Computed values

Crystal & Space group & System & Method & Remark & Result & expt. \\
\hline
PdSrF$_{6}$ & #148 & - & evGW0@PBEsol & - & theoretical minimum direct energy gap 6.522 eV & - \\
InSiS$_{3}$ & #162 & - & HSE06+D3 & - & theoretical minimum direct energy gap 3.017 eV & - \\
Al$_{2}$ZnGeN$_{4}$ & #6 & - & HSE06 hybrid DFT & - & theoretical minimum direct energy gap 2.963 eV & - \\
AlGa$_{2}$InO$_{6}$ & #148 & +1.5% equibiaxial strain in (0001), other strain components zero & HSE06 hybrid DFT & - & theoretical minimum direct energy gap 4.245 eV & - \\
HgLaO$_{6}$I & #149 & - & MS1 & - & theoretical minimum direct energy gap 2.133 eV & - \\
GaAl2AsP2 & Cm & - & HSE06 hybrid DFT & - & theoretical minimum direct energy gap 2.410 eV; directionally averaged hole effective mass (harmonic mean) 0.279 m_0 & - \\
Zn$_{2}$Hg$_{3}$Te$_{5}$ & #119 & - & HSE06 hybrid DFT & - & theoretical minimum direct energy gap 0.657 eV; directionally averaged hole effective mass (harmonic mean) 0.116 m_0 & - \\
GaTeH & #2 & - & PBE0-1/3+SOC & - & theoretical minimum direct energy gap 2.923 eV & - \\
MgBa$_{3}$N$_{2}$O & #123 & - & HSE06 hybrid DFT & - & theoretical minimum direct energy gap 0.919 eV; directionally averaged hole effective mass (harmonic mean) 0.669 m_0; shear modulus (VRH average) 25.10 GPa; E$_{Hill}$ 65.97 GPa; C11 93.18 GPa; C12 26.56 GPa & - \\
CaSr$_{3}$O$_{4}$ & #65 & - & HSE06 hybrid DFT & - & theoretical minimum direct energy gap 4.820 eV & - \\
BaB$_{2}$SiS$_{6}$ & #1 & - & optB86b-vdW & - & theoretical minimum direct energy gap 2.912 eV & - \\
Ac$_{2}$Cs$_{2}$SeS$_{3}$ & #6 & +0.8% strain applied along the [100] axis & DD-RSH-CAM & - & theoretical minimum direct energy gap 4.268 eV & - \\
Mg$_{4}$KPAs$_{2}$ & #123 & - & HSE06 hybrid DFT & - & theoretical minimum direct energy gap 2.013 eV & - \\
HfK$_{2}$TeO$_{6}$ & #225 & -2.4% strain applied along the [001] axis & DFT-LDA & - & theoretical minimum direct energy gap 2.566 eV & - \\
wurtzite GaSb & P63mc & - & WC & doubtful: the gap is so narrow that the bands may be crossed or inverted & theoretical minimum direct energy gap 0.032 eV & GaSb (P63mc): band gap = 0.84 eV (nanostructure, monochromated valence EELS onset) \\
VAgF$_{6}$ & #12 & +2% strain applied along the [010] axis & DFT (PBEsol) & - & theoretical minimum direct energy gap 1.071 eV & - \\
Zn$_{8}$Se$_{5}$Te$_{3}$ & #156 & - & HSE06 hybrid DFT & - & theoretical minimum direct energy gap 1.448 eV & - \\
rock-salt CdS & #225 & -0.5% strain applied along the [111] axis & HSE06 hybrid DFT & - & theoretical minimum direct energy gap 2.567 eV & unstrained CdS (hexagonal, P63mc): band gap = 2.42 eV \\
TiZnN$_{2}$ & #122 & at the lattice parameters of ZnHfN$_{2}$ & r2SCAN meta-GGA & - & theoretical minimum direct energy gap 2.768 eV & - \\
GeSi3 & P-4m2 & +1.6% uniaxial strain along [100] & r2SCANh & - & theoretical minimum direct energy gap 1.062 eV & - \\
Hf2SSe3 & P-1 & - & B3LYP & - & theoretical minimum direct energy gap 1.617 eV & Hf2SSe3 (alloy, P-3m1): band gap = 1.35 eV (300 K, optical absorption edge) \\
MgCN$_{2}$ & #62 & - & revTPSS & - & theoretical minimum direct energy gap 4.550 eV & - \\
PbSr$_{3}$O$_{4}$ & #221 & - & DFT-LDA & - & theoretical minimum direct energy gap 1.543 eV & - \\
Zn$_{7}$MgS$_{7}$Se & #156 & at the lattice parameters of CdZn$_{7}$S$_{7}$Se & r2SCAN meta-GGA & - & theoretical minimum direct energy gap 2.271 eV & - \\